Computed values

According to DFT (r2SCAN), the (100) surface of Se₃Sn [P2₁/m] (t_film = 5.6 Å) has a surface energy of 0.1 J/m².

According to r2SCAN+rVV10, Se₄TaW [P6̄m2] has a lattice constant a of 3.382 Å and a lattice constant c of 13.05 Å.

At the hybrid DFT (HSE06) level, the (100) surface of BPdPt₂ [Cmcm] (t_film = 8.4 Å) (remark: doubtful: it includes the strain energy of another functional's geometry) shows a surface energy of 1.7 J/m².

According to DFT (r2SCAN), a Cl-for-C substitution (ClC) in C₂SiZr₄ [Cmcm] (1 of 8 replaced) has a lattice constant a of 3.497 Å, a lattice constant b of 11.25 Å, a lattice constant c of 11.77 Å, a mean distance from the doped site to its 6 nearest neighbours of 2.536 Å and a change in volume per atom of 2.101 %.

At the PET-OMat-S (machine-learned potential) level, Co₄Hf₄InIr₄Zn₃ [P4̄3m] shows a shear modulus (Hill average) of 66.64 GPa, a Young's modulus (Hill average) of 178.2 GPa, a highest zone-centre vibration of the computed cell of 212.6 cm⁻¹, an energy of mixing from HfIrCoIn and HfIrCoZn in the F-43m structure of 5.637 meV/atom, a Poisson's ratio (Hill average) of 0.337 and a longitudinal speed of sound in a polycrystal of 4.421 km/s.

According to HSE12, the (110) surface of CsRbTe₃ [Cmc2₁] (t_film = 20.5 Å) has an electron affinity of 2.8 eV.

According to hybrid DFT (HSE06), the (100) surface of Cu₂FeInSe₄ [I4̄2m] (t_film = 8.5 Å) has a net moment of 0.5 μB per atom.

According to rSCAN, an isolated sheet of Ca₂In₂S₅ [P3̄m1] (2-layer) has a hole mass (harmonic mean over directions) of 0.536 m_e.

According to rev-vdW-DF2, hexagonal Sb₂Te [P3̄m1] has a density of states within about 0.4 eV of the Fermi level of 0.167 states/eV per atom.

At the hybrid DFT (HSE06) level, the (010) surface of ordered Hg₀.₂Zn₀.₈S₀.₆Te₀.₄ [Cm] (t_film = 6.1 Å) shows an electron affinity of 3.5 eV.

According to DFT (r2SCAN), a Cu-for-Al substitution (CuAl) in Al₂GeNi₅ [C2/m] (1 of 8 replaced) has a substitution energy of 0.8 eV.

At the hybrid DFT (HSE06) level, a Ti-for-Ag substitution (TiAg) in orthorhombic AgCNS (1 of 8 replaced) (remark: doubtful) shows a computed widest gap near the Fermi level of 1.546 eV. Experimentally, AgCNS (C2/c) has a band gap of 3.4 eV (powder, nanostructure, diffuse reflectance).